Calculated properties

Ba$_{2}$O$_{4}$Tc [I4/mmm]
functional: hybrid DFT (HSE06)
heat of formation: -2.41 eV atom⁻¹

FeO$_{2}$Sr [Cmcm]
functional: DFT (r2SCAN)
mean atomic volume: 14.9 Å3/atom
expt.: FeO2Sr (P4/mmm): volume 13.84 Å³/atom (diffraction)

AsLi$_{4}$N$_{3}$(0 1 0) surface [Ibca]
functional: DFT (r2SCAN)
specific surface energy: 1.13 J m-2

Bi$_{2}$IrO$_{7}$ [Pc]
functional: r²SCAN+rVV10
mean atomic volume: 12.5 Å3/atom

AgIr$_{2}$O$_{6}$Sc [Cmmm]
functional: DFT (r2SCAN)
total magnetic moment per atom: 0.00 μB per atom

GeSbSe$_{4}$ [P-1]
functional: r²SCAN+rVV10
mean atomic volume: 29.1 Å3/atom

Cs$_{6}$Te$_{14}$Ti$_{7}$ [R-3]
functional: DFT (r2SCAN)
remark: the magnetic order is undecided
site magnetic moment (max.): 0.93 Bohr magnetons
magnetization: 0.08 T
magnitude of the spin polarization at the Fermi level: 100 %
min(E$_{non}$-FM) − E$_{FM}$: 0.0 meV per magnetic atom

BaCo$_{2}$GeO$_{6}$ [P-1]
functional: r²SCAN+U
ρ: 5.40 g/cm3
energy relative to the most stable decomposition products: 31 meV per atom

Y(OH)2Cl [P21/m]
functional: hybrid DFT (HSE06)
calculated smallest direct band-gap energy E$_{g}$,dir: 6.20 eV

Sc$_{2}$Se$_{5}$Si [P6$_{3}$/mmc]
functional: r²SCAN+rVV10
calculated energy band gap: 0.55 eV

I$_{3}$PbSn [P-3m1]
functional: r²SCAN+rVV10
total magnetic moment per atom: 0.00 μB per atom

IrLiNdO$_{6}$Pb [Pc]
functional: DFT (r2SCAN)
ρ: 8.74 g/cm3
energy relative to the most stable decomposition products: 29 meV per atom

HfS$_{5}$SnSr [P2$_{1}$]
functional: DFT (r2SCAN)
total magnetic moment per atom: 0.00 μB per atom

Hf3VRu8Ge4 [Pm-3m], double counting: fixed, bands: r2scan, kelvin: 600
functional: r²SCAN+DMFT at 600 K with a fixed double counting, paramagnetic
DMFT gap in the paramagnetic phase: 0.0 eV
DMFT long-time local moment along one axis in the paramagnetic state, maximum over sites: 0.87 Bohr magnetons
largest DMFT instantaneous local moment m$_{inst}$ along the spin quantisation axis: 1.87 Bohr magnetons

Al$_{2}$SiTe [I-42d]
functional: r²SCAN+rVV10
heat of formation: -0.18 eV atom⁻¹

AlCuSn$_{2}$ [C2/m]
functional: DFT (r2SCAN)
mean atomic volume: 24.4 Å3/atom

MoN$_{5}$Sc$_{3}$ [P-1], ISPIN = 1
functional: DFT (r2SCAN)
mean atomic volume: 11.4 Å3/atom

Cu$_{4}$Si$_{3}$ [I-4m2]
functional: DFT (r2SCAN)
ρ: 5.71 g/cm3
energy relative to the most stable decomposition products: 57 meV per atom
cohesive energy: 4.23 eV atom⁻¹
Fermi-level density of states: 0.20 per eV per atom

AgZrNSe [Pmn21]
functional: DFT (r2SCAN)
shear modulus G: 41 GPa
Young's modulus E: 108 GPa

HfLa$_{2}$O$_{4}$ [Pnma]
functional: DFT (r2SCAN)
heat of formation: -3.37 eV atom⁻¹

Co$_{4}$Ge$_{2}$Lu [P4$_{2}$/mnm], double counting: fixed, bands: r2scan, kelvin: 600
functional: r²SCAN+DMFT at 600 K with a fixed double counting
DMFT magnetic-ion character of the band-edge states (lesser of the two edge values, 0 if there is no gap or a broad band defines it): 0.00 %

Sc2RhIr11Sn2B2 [P4mm]
functional: DFT (r2SCAN)
mean atomic volume: 14.4 Å3/atom

Al$_{4}$Fe$_{8}$Y [I4/mmm]
functional: DFT (r2SCAN)
site magnetic moment (max.): 2.84 Bohr magnetons
magnetization: 1.21 T
magnitude of the spin polarization at the Fermi level: 26 %
min(E$_{non}$-FM) − E$_{FM}$: 84 meV per magnetic atom

Mn$_{8}$ScTi$_{3}$ [Cm]
functional: r²SCAN+DMFT at 600 K with a fixed double counting
DMFT magnetic-ion character of the band-edge states (lesser of the two edge values, 0 if there is no gap or a broad band defines it): 0.00 %

MgAl2Se4 [I-4]
functional: hybrid DFT (HSE06)
calculated energy band gap: 3.72 eV

BeO$_{2}$Sr [I-42d]
functional: diffusion Monte Carlo on cohesion (with LDA's fixed nodes)
diffusion Monte Carlo cohesive energy: 5.48 eV atom⁻¹

Li$_{7}$O$_{3}$ [P-3m1]
functional: DFT (r2SCAN)
total magnetic moment per atom: 0.00 μB per atom

LaNNi$_{2}$O$_{5}$ [P-1]
functional: r²SCAN+U
site magnetic moment (max.): 1.66 Bohr magnetons
min(E$_{non}$-FM) − E$_{FM}$: -104 meV per magnetic atom

SiSn$_{2}$ [C2/c]
functional: DFT (r2SCAN)
heat of formation: 0.05 eV atom⁻¹

PdGeO3 [R-3], no spin
functional: DFT (r2SCAN)
ρ: 4.17 g/cm3
cohesive energy: 4.49 eV atom⁻¹

GeSb$_{2}$Zn [Pmma]
functional: r²SCAN+rVV10
mean atomic volume: 28.1 Å3/atom

LiScO2 [R-3m]
functional: DFT (r2SCAN)
calculated energy band gap: 4.43 eV